Calculated properties

formula, symmetry, case, functional, remark, result, expt.
TiScY2O6, "R-3, #148", -, HSE06, -, net magnetic moment 0.10 μB/atom, -
Al5Ni6Si, "Cmmm, #65", -, SevenNet-l3i5 (machine-learned potential), -, bulk modulus 169 GPa, -
C2H2Cl4, "P21/c, #14", -, rVV10, without LO-TO splitting, highest zone-center phonon frequency 3031 cm-1, -
W2CrTaC3, "R3m, #160", -, PET-OMat-S (machine-learned potential), -, volume 11.1 Å³/atom, -
Ba2PbBr3I3, P-62c, -, EV93, -, hole mass (harmonic mean over directions) 2.897 m_e, -
C12H4F4Cl2O2, P-1, -, rVV10, -, hole mass (harmonic mean over directions) 2.337 m_e; shear modulus (Hill average) 3.36 GPa; Young's modulus (Hill average) 9.19 GPa; Poisson's ratio (Hill average) 0.368, -
Sc4Se, Cmce, -, PBEsol, -, volume 23.6 Å³/atom, -
CuPdCa2P2, "P-6m2, #187", (0001)-plane biaxial strain: +1%, r²SCAN, -, strain normal to the (0001) plane -0.641 %, -
SnMn2Se4, "I-42m, #121", with the lattice vectors of Mn2GeSe4, PET-OMat-S (machine-learned potential), doubtful: it relaxed to a cell whose proportions differ from the given one's by over 8%, shear modulus (Hill average) 9.91 GPa; Young's modulus (Hill average) 26.82 GPa; Poisson's ratio (Hill average) 0.353; longitudinal speed of sound in a polycrystal 3.041 km/s; transverse speed of sound in a polycrystal 1.449 km/s; elastic Debye temperature 161.0 K, -
ZrB12, "Fm-3m, #225", (111)-plane biaxial strain: -1.2%, PBEsol, -, volume 7.5 Å³/atom, "unstrained ZrB12 (Fm-3m): volume 7.82 Å³/atom (293 K, diffraction)"
Pb7La3, "Cmmm, #65", -, PBEsol, -, bulk modulus 54 GPa, -
SbAs3Te6, "P21/m, #11", (001)-plane biaxial strain: +2.4%, r²SCAN, -, mean electron effective mass 0.18 m_e, -